- FePt2Ni [P4/mmm], +1.5% biaxial strain in the (001) plane, other dimensions held: hybrid DFT (HSE06) mean density of states in a window of roughly ±0.2 eV centred on EF 0.241 states/eV per atom, spin polarization ratio near the Fermi energy -36.97 %, maximum spin magnetic moment on a single atom 3.761 Bohr magnetons
- In4Sb [P-3m1]: DFT (LDA) mean density of states in a window of roughly ±0.2 eV centred on EF 0.494 states/eV per atom
- WMn2AlB4 [Pmmm, orthorhombic]: rSCAN mean density of states in a window of roughly ±0.2 eV centred on EF 0.345 states/eV per atom, spin polarization ratio near the Fermi energy -39.21 %, maximum spin magnetic moment on a single atom 2.077 Bohr magnetons
- Pd2Te [P63/mmc, hexagonal]: DFT (r2SCAN) mean density of states in a window of roughly ±0.2 eV centred on EF 0.592 states/eV per atom, modulus of rigidity (Hill average) 27.50 GPa, Young's modulus (Voigt–Reuss–Hill average) 76.57 GPa, elastic tensor component C11 144.9 GPa, elastic tensor component C12 112.8 GPa, elastic tensor component C13 101.7 GPa
- orthorhombic NiGe [Pnma, orthorhombic], shear strain of +1.5% between the [010] and [100] directions: vdW-DF2 mean density of states in a window of roughly ±0.2 eV centred on EF 0.325 states/eV per atom
- Y2SiSe [R-3m, rhombohedral]: hybrid DFT (HSE06) mean density of states in a window of roughly ±0.2 eV centred on EF 0.133 states/eV per atom, modulus of rigidity (Hill average) 45.91 GPa, Young's modulus (Voigt–Reuss–Hill average) 112.6 GPa, elastic tensor component C11 123.2 GPa, elastic tensor component C12 37.40 GPa, elastic tensor component C13 43.67 GPa
- η2-AlCu, +0.75% (001) biaxial strain: TPSS mean density of states in a window of roughly ±0.2 eV centred on EF 0.210 states/eV per atom
- ordered SnSe0.5Te0.5, 2D slab, cell parameters taken from Ge2SeTe: DFT (LDA) mean density of states in a window of roughly ±0.2 eV centred on EF 0.085 states/eV per atom
- CaZnSi [P63/mmc, hexagonal], -2.25% (0001) biaxial strain: DFT (r2SCAN) mean density of states in a window of roughly ±0.2 eV centred on EF 0.263 states/eV per atom, energy difference ΔE with respect to the unstrained lattice 12.29 meV/atom, direction-averaged in-plane stress σip (positive for tension) -4.019 GPa
- Ni2CuSe6 [C2/m]: r2SCAN+D3(BJ) mean density of states in a window of roughly ±0.2 eV centred on EF 0.444 states/eV per atom
- Mn3Ge [Pm-3m, cubic], shear strain of +3% between the [001] and [110] directions: DFT (r2SCAN) mean density of states in a window of roughly ±0.2 eV centred on EF 0.612 states/eV per atom, average Fermi velocity 2.731 10⁵ m/s, spin polarization ratio near the Fermi energy -37.77 %, maximum spin magnetic moment on a single atom 3.105 Bohr magnetons [observed: Mn3Ge (P63/mmc): ordered moment 2.5 μB (for Mn, roughly, at 100 K, by neutron diffraction, on a powder)]
- Ca2AuCu4As3 [P-4m2, tetragonal], +2.4% (001) biaxial strain: optB88-vdW mean density of states in a window of roughly ±0.2 eV centred on EF 0.324 states/eV per atom
- CaMgCo4 [F-43m]: N12 mean density of states in a window of roughly ±0.2 eV centred on EF 1.383 states/eV per atom, spin polarization ratio near the Fermi energy -67.67 %, maximum spin magnetic moment on a single atom 1.370 Bohr magnetons
- Mn7Ni [Im-3m, cubic]: DFT (LDA) mean density of states in a window of roughly ±0.2 eV centred on EF 1.962 states/eV per atom, spin polarization ratio near the Fermi energy 23.66 %, maximum spin magnetic moment on a single atom 0.396 Bohr magnetons
- WRu [Pm-3m], on the lattice of TiRu: hybrid DFT (HSE06) mean density of states in a window of roughly ±0.2 eV centred on EF 0.771 states/eV per atom, spin polarization ratio near the Fermi energy 37.20 %, elastic tensor component C11 255.3 GPa, elastic tensor component C12 432.4 GPa, elastic tensor component C44 145.8 GPa, maximum spin magnetic moment on a single atom 0.873 Bohr magnetons
- HfTiCSi [Pm], +3% biaxial strain in the (100) plane: DFT (r2SCAN) mean density of states in a window of roughly ±0.2 eV centred on EF 0.387 states/eV per atom, energy difference ΔE with respect to the unstrained lattice 24.14 meV/atom, direction-averaged in-plane stress σip (positive for tension) 8.526 GPa
- Fe3Ir2Ni5 [P3m1], +3% uniaxial strain along [0001], other dimensions held: DFT (PBEsol) mean density of states in a window of roughly ±0.2 eV centred on EF 1.349 states/eV per atom, spin polarization ratio near the Fermi energy -23.88 %, maximum spin magnetic moment on a single atom 2.586 Bohr magnetons, energy difference ΔE with respect to the unstrained lattice 10.40 meV/atom, σ (uniaxial, tension positive) 9.418 GPa
- La4PSe3 [I4/mmm, tetragonal]: r2SCAN+D3(BJ)-ATM mean density of states in a window of roughly ±0.2 eV centred on EF 0.486 states/eV per atom
- SnGe5Pb2 [Pmm2], -1.5% uniaxial strain along [001]: MS1 mean density of states in a window of roughly ±0.2 eV centred on EF 0.128 states/eV per atom
- FeIr4Mg3 [P4/mmm, tetragonal]: r2SCAN+rVV10 mean density of states in a window of roughly ±0.2 eV centred on EF 0.600 states/eV per atom, spin polarization ratio near the Fermi energy 24.22 %, maximum spin magnetic moment on a single atom 3.307 Bohr magnetons
- AuSbTe2 [Cmmm, orthorhombic]: hybrid DFT (HSE06) mean density of states in a window of roughly ±0.2 eV centred on EF 0.323 states/eV per atom
- HfV2SiC4 [P3m1, trigonal], pressurized to 8 GPa: DFT (PBEsol) mean density of states in a window of roughly ±0.2 eV centred on EF 0.555 states/eV per atom
- χ-WCo3, (0001)-plane biaxial strain: +2.4%, cell clamped out of plane: MS-PBEl mean density of states in a window of roughly ±0.2 eV centred on EF 0.663 states/eV per atom, spin polarization ratio near the Fermi energy 17.92 %, maximum spin magnetic moment on a single atom 0.595 Bohr magnetons
- RuCo2NiIrAl5 [Amm2, orthorhombic]: r2SCAN+rVV10 (remark: doubtful: the cells may be in different spin or electronic states, so their differences needn't come from the stated change) mean density of states in a window of roughly ±0.2 eV centred on EF 0.284 states/eV per atom
- ScGe3 [Cmcm]: hybrid DFT (HSE06) (remark: doubtful: the k-mesh, or the interpolation on it, may be too coarse) mean density of states in a window of roughly ±0.2 eV centred on EF 0.278 states/eV per atom
- Hf3Pd2Al3 [P-62m]: DFT (PBEsol) mean density of states in a window of roughly ±0.2 eV centred on EF 0.551 states/eV per atom
- Cd6InSb [I4/mmm]: DFT (r2SCAN) (remark: doubtful) mean density of states in a window of roughly ±0.2 eV centred on EF 0.419 states/eV per atom
- Ca3BiO6 [R-3], on the lattice of Sr3BiO6: DFT (PBEsol) mean density of states in a window of roughly ±0.2 eV centred on EF 1.407 states/eV per atom
- AlB2 [P6/mmm, hexagonal]: DFT (PBEsol) mean density of states in a window of roughly ±0.2 eV centred on EF 0.125 states/eV per atom
- Co5Au [Cmmm, orthorhombic], cell parameters taken from Pd5Au: DFT (r2SCAN) mean density of states in a window of roughly ±0.2 eV centred on EF 1.054 states/eV per atom, spin polarization ratio near the Fermi energy -71.68 %, maximum spin magnetic moment on a single atom 2.089 Bohr magnetons
- CaAu2Sn7 [I4/mmm, tetragonal], +1.5% axial strain in the [001] direction: DFT (r2SCAN) mean density of states in a window of roughly ±0.2 eV centred on EF 0.399 states/eV per atom, σ (uniaxial, tension positive) 0.648 GPa
- Hf4SnC2As [P-6m2, hexagonal]: DFT (r2SCAN) mean density of states in a window of roughly ±0.2 eV centred on EF 0.239 states/eV per atom